Calculated properties

Within MS-PBEl, BaSr (space group Pm-3m) is found to have a mean atomic volume of 63.3 Å³/atom. Cd$_{3}$ZnSe$_{3}$Te (space group Pm) was studied in PBEsol, where its mean atomic volume equals 28.0 Å³/atom. Within HSEsol, Mg5CdPt4Au2 (space group I4/mmm) (at 5 GPa) is found to have a mean atomic volume of 15.5 Å³/atom. Within r²SCAN+D3(BJ)-ATM, SnSiO$_{4}$ (space group Pmmm) is found to have a mean atomic volume of 10.0 Å³/atom. Within SCAN+rVV10, RbIn$_{2}$TlSe$_{4}$ (space group P-6m2) (-2% biaxial strain in the (10-10) plane) is found to have a mean atomic volume of 26.9 Å³/atom. MgZn$_{4}$S$_{4}$Se (space group R3m) was studied in PET-OMAD-S (machine-learned potential), where its mean atomic volume equals 20.4 Å³/atom. Within r²SCAN, NaAsS$_{2}$ (space group Cc) is found to have a mean atomic volume of 23.7 Å³/atom. Experimentally, NaAsS2 (P21/c) has a volume of 23.13 Å³/atom (diffraction). Within PBEsol, RuPt$_{2}$Au (space group P4/mmm) is found to have a mean atomic volume of 15.1 Å³/atom.